DFT results

At the DFT-PBEsol level, Al3Mn2Ru in P4/mmm, No. 123 shows a volume of 12.8 Å³ per atom.
According to MS1, Ga3SbAs2 in I-4m2 has a volume of 25.0 Å³ per atom.
At the WC level, Ca3Zn2Ga in P4/mmm (-0.5% biaxial strain in the (100) plane) shows a volume of 23.4 Å³ per atom.
At the DFT-HSE06 level, AlCaPdSi2 in I-4m2, No. 119 (under biaxial strain of +2.4% in the (100) plane) shows a volume of 18.1 Å³ per atom.
As measured, unstrained Ag3PS4 (Pmn21) has a volume of 21.32 Å³/atom (diffraction). At the r²SCAN+D4 level, silver thiophosphate in Pmn21, No. 31 (under biaxial strain of -1% in the (100) plane) shows a volume of 20.8 Å³ per atom.
At the DFT-r2SCAN level, CaIn2O6Sn in R3, No. 146 (at a pressure of 12 GPa) shows a volume of 12.2 Å³ per atom.
According to vdW-DF-cx, HfTaSi2C4 in P3m1 has a volume of 12.6 Å³ per atom.
Measurements on AgCNS (Pnnm) find a volume of 20.16 Å³/atom (diffraction). According to MACE-MPA-0+D3(BJ) (machine-learned potential), orthorhombic AgCNS in Pnnm has a volume of 20.1 Å³ per atom.
At the DFT-r2SCAN level, CdMg4S4Se in I-4m2, No. 119 (under biaxial strain of -3% in the (110) plane) shows a volume of 23.4 Å³ per atom.
According to DFT (LDA), CdHg3S5Zn in R3m, No. 160 has a volume of 23.4 Å³ per atom.
According to DFT (LDA), Al2B4N5P in R3 has a volume of 8.6 Å³ per atom.
Experimentally, CsF (Fm-3m) has a volume of 27.11 Å³/atom (diffraction). According to DFT-r2SCAN, rock-salt CsF in Fm-3m has a volume of 27.2 Å³ per atom.
According to DFT-PBEsol, Hg3Sn2Se4Te in R3m has a volume of 25.0 Å³ per atom.
At the PET-OMAD-S (machine-learned potential) level, orthorhombic MgSiN2 in Pna21 shows a volume of 10.7 Å³ per atom.
According to DFT (LDA), Pb4SeTe3 in P4/mmm has a volume of 31.1 Å³ per atom.
Experiment gives InPO4 (Cmcm) a volume of 11.75 Å³/atom (diffraction). According to DFT-HSE06, indium phosphate in Cmmm, No. 65 has a volume of 9.9 Å³ per atom.
In experiments on unstrained HfO2 (P21/c), the volume is 11.53 Å³/atom (diffraction). At the HISS level, hafnia in P42/nmc, No. 137 (under biaxial strain of +1.2% in the (100) plane) shows a volume of 11.1 Å³ per atom.
At the DFT-r2SCAN level, Ta2TiW in F-43m, No. 216 shows a volume of 17.1 Å³ per atom.
According to DFT-HSE06, Hg4MgS3Te2 in R3m, No. 160 has a volume of 29.2 Å³ per atom.
According to PET-OMat-S (machine-learned potential), La2AuAg3 in Pmm2 (at 4 GPa) has a volume of 23.2 Å³ per atom.
At the DFT-PBEsol level, ordered Mg3Al0.5In0.5 in P4/mmm, No. 123 shows a volume of 21.4 Å³ per atom.
At the r²SCAN+D3(BJ) level, AgRbK2OI2 in I4mm shows a volume of 33.1 Å³ per atom.
At the DFT-HSE06 level, B3CMo6 in Amm2, No. 38 shows a volume of 11.0 Å³ per atom.
At the DFT-HSE06 level, CGe3Sn6 in R3m, No. 160 (at a pressure of 6 GPa) shows a volume of 25.1 Å³ per atom.
At the PET-OMat-S (machine-learned potential) level, NaLiNi2O4 in P-1 shows a volume of 9.5 Å³ per atom.
According to DFT (LDA), ordered W0.8Mo0.2C in Amm2, No. 38 has a volume of 10.2 Å³ per atom.
At the DFT-HSE06 level, RaAg2Cl6 in Immm (remark: doubtful: it relaxed to a cell whose proportions differ from the given one's by over 8%) shows a volume of 28.4 Å³ per atom.
At the DFT (LDA) level, MgSnTe2 in R-3m, No. 166 shows a volume of 28.4 Å³ per atom.
At the DFT-r2SCAN level, Ga5AlP4Sb2 in Pmm2 (-0.75% biaxial strain in the (001) plane) shows a volume of 22.7 Å³ per atom.
According to DFT-PBEsol, CrIr in P4/mmm, No. 123 has a volume of 12.7 Å³ per atom.
At the DFT-HSE06 level, AsBi3Ga3In in Amm2, No. 38 (under biaxial strain of +0.5% in the (001) plane) shows a volume of 31.3 Å³ per atom.
According to r²SCAN+rVV10, Hg2STe in P-4m2 has a volume of 30.2 Å³ per atom.